First-principles data

Task: estimate the hybrid DFT (HSE06) result for orthorhombic LiMnVO4 (Cmcm, No. 63) (remark: not the ground state).
Answer: theoretical largest energy gap near the Fermi level 2.842 eV, theoretical electronic gap between occupied and empty levels 2.842 eV and maximum local spin moment 4.530 μB

Q: What does hybrid DFT (HSE06) give for a neutral vacant oxygen site (Va_{O}) (site 1 of 10) in monoclinic ordered Ta0.5Nb0.5AsO5 (Pm, No. 6) (supercell size: 28 atoms)?
A: The theoretical largest energy gap near the Fermi level is 3.587 eV and the theoretical electronic gap between occupied and empty levels is 3.587 eV.

Q: What does HSE06@PBE give for a substitutional antimony impurity at the phosphorus site (Sb_{P}) (site 3 of 4) in monoclinic ordered Ga0.5Al0.5As0.5P0.5 (Pm, No. 6) (substituted fraction x = 1/12)?
A: The theoretical largest energy gap near the Fermi level is 1.909 eV and the theoretical electronic gap between occupied and empty levels is 1.909 eV.

Q: What does DFT (PBEsol) give for rhombohedral ZnBi2SnO6 (R3, No. 146)?
A: The theoretical largest energy gap near the Fermi level is 3.015 eV and the theoretical electronic gap between occupied and empty levels is 3.015 eV.

Q: What does PBE0@PBE give for orthorhombic ordered Mg0.5Zn0.5O (Ima2, No. 46)?
A: The theoretical largest energy gap near the Fermi level is 4.362 eV and the theoretical electronic gap between occupied and empty levels is 4.362 eV.
In the lab, Mg0.5Zn0.5O (alloy) shows a band gap of 4.5 eV (film, metastable solid solution).

Q: What does DFT (PBEsol) give for a neutral oxygen self-interstitial (O_{i}) in wurtzite magnesium oxide (P6_3mc, No. 186) (supercell size: 36 atoms)?
A: The theoretical largest energy gap near the Fermi level is 2.995 eV and the theoretical electronic gap between occupied and empty levels is 2.995 eV.
As measured, undoped MgO (phase not stated) has a band gap of 7.8 eV (bulk value, approximate).

Task: estimate the DFT (PBE) result for neutral aluminum on the indium site (Al_{In}) (site 2 of 2) in trigonal In2Ga3AlN6 (P3m1, No. 156) (supercell size: 36 atoms).
Answer: theoretical largest energy gap near the Fermi level 0.612 eV and theoretical electronic gap between occupied and empty levels 0.612 eV

Task: estimate the HSE06@PBE result for orthorhombic TaNbO5 (Pmc2_1, No. 26).
Answer: theoretical largest energy gap near the Fermi level 4.581 eV and theoretical electronic gap between occupied and empty levels 4.581 eV

Task: estimate the rSCAN result for a neutral vacant gallium site (Va_{Ga}) in monoclinic GaAl2BAs4 (Pm, No. 6) (supercell size: 32 atoms).
Answer: theoretical largest energy gap near the Fermi level 0.535 eV and theoretical electronic gap between occupied and empty levels 0.000 eV

Q: What does DFT (r2SCAN) give for neutral germanium on the silicon site (Ge_{Si}) in trigonal ordered Si0.5Ge0.5 (P-3m1, No. 164) (supercell size: 36 atoms)?
A: The theoretical largest energy gap near the Fermi level is 0.306 eV and the theoretical electronic gap between occupied and empty levels is 0.306 eV.
As measured, Si0.5Ge0.5 (alloy, amorphous) has an optical gap of 1.43 eV (film, hydrogenated a-Si,Ge:H, about 50 at.% Ge, magnetron sputtered, Tauc plot).

Q: What does DFT (PBE) give for a substitutional nitrogen impurity at the carbon site (N_{C}) (site 3 of 5) in rhombohedral ordered Sn0.2Si0.8C (R3m, No. 160) (doped with 6.67% nitrogen)?
A: The theoretical largest energy gap near the Fermi level is 0.800 eV and the theoretical electronic gap between occupied and empty levels is 0.000 eV.

Q: What does DFT-LDA give for 2H-LiNbS2?
A: The theoretical largest energy gap near the Fermi level is 0.647 eV and the theoretical electronic gap between occupied and empty levels is 0.647 eV.

Q: What does hybrid DFT (HSE06) give for zinc-blende ZnTe?
A: The theoretical largest energy gap near the Fermi level is 2.367 eV and the theoretical electronic gap between occupied and empty levels is 2.367 eV.
Experiment gives it a band gap of 2.26 eV (cubic, 300 K).

Q: What does r²SCAN+rVV10 give for a neutral vacant hafnium site (Va_{Hf}) in a sheet of HfZrPtS6 (supercell size: 36 atoms)?
A: The theoretical largest energy gap near the Fermi level is 1.482 eV and the theoretical electronic gap between occupied and empty levels is 0.207 eV.

Q: What does HSE06@PBE give for a neutral vacant germanium site (Va_{Ge}) in tetragonal MgGa2GeN4 (I-4, No. 82) (supercell size: 40 atoms) (remark: doubtful)?
A: The theoretical largest energy gap near the Fermi level is 1.445 eV.

Task: estimate the HSEsol result for rhombohedral La2TiBiO6 (R3, No. 146).
Answer: theoretical largest energy gap near the Fermi level 1.663 eV, theoretical electronic gap between occupied and empty levels 1.480 eV and maximum local spin moment 0.117 μB

Q: What does HSE06@PBE give for a substitutional germanium impurity at the silicon site (Ge_{Si}) in cubic Cs2SiF6 (cesium hexafluorosilicate) (Fm-3m, No. 225) (substituted fraction x = 1/4)?
A: The theoretical largest energy gap near the Fermi level is 8.965 eV and the theoretical electronic gap between occupied and empty levels is 8.965 eV.

Task: estimate the DFT (PBEsol) result for neutral lithium in an interstitial position (Li_{i}) in alpha-zinc phosphide (P4_2/nmc, No. 137) (supercell size: 40 atoms).
Answer: theoretical largest energy gap near the Fermi level 0.387 eV and theoretical electronic gap between occupied and empty levels 0.000 eV
Experimentally, undoped Zn3P2 (P42/nmc) has a band gap of 1.5 eV (300 K, direct).

Task: estimate the DFT (PBEsol) result for a neutral vacant yttrium site (Va_{Y}) (site 2 of 2) in triclinic YScAlN3 (P1, No. 1) (supercell size: 24 atoms) (remark: doubtful: it relaxed to a cell whose proportions differ from the given one's by over 8%).
Answer: theoretical largest energy gap near the Fermi level 0.720 eV and theoretical electronic gap between occupied and empty levels 0.000 eV

Task: estimate the PBE+D3(BJ) result for a neutral vacant indium site (Va_{In}) (site 2 of 2) in triclinic InAl2Sb3 (P1, No. 1) (supercell size: 24 atoms).
Answer: theoretical largest energy gap near the Fermi level 0.577 eV and theoretical electronic gap between occupied and empty levels 0.000 eV

Q: What does DFT (PBEsol) give for a neutral vacant oxygen site (Va_{O}) (next to 1 Li, 1 Nb and 1 Ta) in orthorhombic ordered LiTa0.5Nb0.5O3 (Amm2, No. 38) (supercell size: 30 atoms)?
A: The theoretical largest energy gap near the Fermi level is 2.362 eV and the theoretical electronic gap between occupied and empty levels is 0.940 eV.

Task: estimate the DFT (PBE) result for a substitutional phosphorus impurity at the selenium site (P_{Se}) (site 1 of 2) in tetragonal ordered K0.5Na0.5LiSe (P4mm, No. 99) (6.25% P-doped, under +1% (001) epitaxial strain).
Answer: theoretical largest energy gap near the Fermi level 1.646 eV and theoretical electronic gap between occupied and empty levels 0.000 eV

Task: estimate the DFT-LDA result for a substitutional antimony impurity at the selenium site (Sb_{Se}) in tetragonal Mg3SSe2 (I-4m2, No. 119) (doped with 25% antimony).
Answer: theoretical largest energy gap near the Fermi level 1.134 eV and theoretical electronic gap between occupied and empty levels 0.000 eV

Q: What does PBE0 give for a substitutional indium impurity at the gallium site (In_{Ga}) in tetragonal ThGa2 (I4_1/amd, No. 141) (5% In-doped, under +1.6% (001) epitaxial strain) (remark: doubtful)?
A: The theoretical largest energy gap near the Fermi level is 0.729 eV and the theoretical electronic gap between occupied and empty levels is 0.729 eV.
Experimentally, undoped ThGa2 (Cc type, tetragonal, I41/amd) has a band gap of 0 eV (a metal, no gap).

Q: What does HSEsol give for In substituting for Ca in CaF2 (Fm-3m) (1 in 8)?
A: The theoretical largest energy gap near the Fermi level is 5.228 eV and the theoretical electronic gap between occupied and empty levels is 1.198 eV.
In experiments on undoped CaF2 (Fm-3m), the band gap is 12.5 eV.

Q: What does DFT-LDA give for a neutral vacant strontium site (Va_{Sr}) in cubic Sr4SiIBr3 (P-43m, No. 215) (supercell size: 36 atoms)?
A: The theoretical largest energy gap near the Fermi level is 0.216 eV and the theoretical electronic gap between occupied and empty levels is 0.000 eV.

Task: estimate the HSEsol result for GeSi3 (Cm).
Answer: theoretical largest energy gap near the Fermi level 0.810 eV and theoretical electronic gap between occupied and empty levels 0.810 eV

Q: What does revPBE give for WZ aluminum arsenide?
A: The theoretical largest energy gap near the Fermi level is 1.823 eV and the theoretical electronic gap between occupied and empty levels is 1.823 eV.
As measured, AlAs (F-43m) has a band gap of 2.23 eV (4 K).

Q: What does hybrid DFT (HSE06) give for beta-cristobalite silica (I-42d, No. 122) (biaxially strained by +1% in the (001) plane)?
A: The theoretical largest energy gap near the Fermi level is 7.477 eV and the theoretical electronic gap between occupied and empty levels is 7.477 eV.
In experiments on unstrained SiO2 (phase not stated), the band gap is 9.0 eV (indirect).

Q: What does HSE06@PBE give for a neutral vacant aluminum site (Va_{Al}) in wurtzite aluminum nitride (supercell size: 36 atoms)?
A: The theoretical largest energy gap near the Fermi level is 3.048 eV, the theoretical electronic gap between occupied and empty levels is 0.813 eV, the total spin moment per cell is 3 μB and the maximum local spin moment is 0.221 μB.
Experiment gives undoped AlN (wurtzite, P63mc) a band gap of 5.9 eV (300 K).

Q: What does r²SCAN+rVV10 give for α-PbO2-type GeO2 (Pbcn)?
A: The theoretical largest energy gap near the Fermi level is 2.566 eV and the theoretical electronic gap between occupied and empty levels is 2.566 eV.
Experiment gives GeO2 (rutile, P42/mnm) a band gap of 4.68 eV (10 K, optical absorption).

Q: What does DFT (r2SCAN) give for a neutral vacant cadmium site (Va_{Cd}) (site 2 of 2) in trigonal MgCd2Hg3Te6 (P3m1, No. 156) (supercell size: 36 atoms)?
A: The theoretical largest energy gap near the Fermi level is 0.219 eV and the theoretical electronic gap between occupied and empty levels is 0.000 eV.